Computed values

La2ZnSi [Fm-3m]
functional: optB88-vdW
energy of formation: -0.49 eV/atom

CuMo3Ti4 [Pmmm]
functional: DFT-HSE06
remark: doubtful: it includes the strain energy of another functional's geometry
energy of formation: -0.02 eV/atom

Cu4AuHf [F-43m], -1% biaxial strain parallel to (001)
functional: optB88-vdW
calculated band gap: 0.00 eV

Al2Lu6O [Fm-3m]
functional: TM
energy of formation: -0.81 eV/atom

Ga3Y4Al [P4/mmm]
functional: MS2
density of states within about 0.2 eV of the Fermi level: 0.408 states/eV per atom

VRu2Zn [P4/mmm]
functional: DFT-PBEsol
energy of formation: -0.22 eV/atom

Ag3C3N3TeS2 [Cm]
functional: MVS
remark: doubtful
mean electron mass: 0.55 m_e

InCu4Mn [F-43m]
functional: DFT-r2SCAN
lattice constant a: 6.913 Å
density: 8.522 g/cm³
mean distance to the nearest neighbour: 2.580 Å
shortest distance from In to its first shell of neighbours: 2.867 Å
longest distance from In to its first shell of neighbours: 2.994 Å

Zn2TeS [P1]
functional: rVV10
highest zone-centre vibration of the computed cell: 307.7 cm⁻¹
energy of mixing from ZnTe and ZnS in the R-3m structure: 20.03 meV/atom

Al3InP2Sb2 [Cm], +1.5% shear deformation between [010] and [001]
functional: DFT-HSE06
calculated smallest direct gap: 1.310 eV
energy relative to the unstrained cell: 0.648 meV/atom
shear stress: 0.535 GPa

CuLaS2 [P-42_1m]
functional: optB88-vdW
volume: 23.7 Å³/atom
measured: CuLaS2 (P21/c): volume 20.70 Å³/atom (diffraction)

MnCd2S3 [P6_3mc]
functional: r²SCANh
remark: not the ground state
net moment: 0.83 μB/atom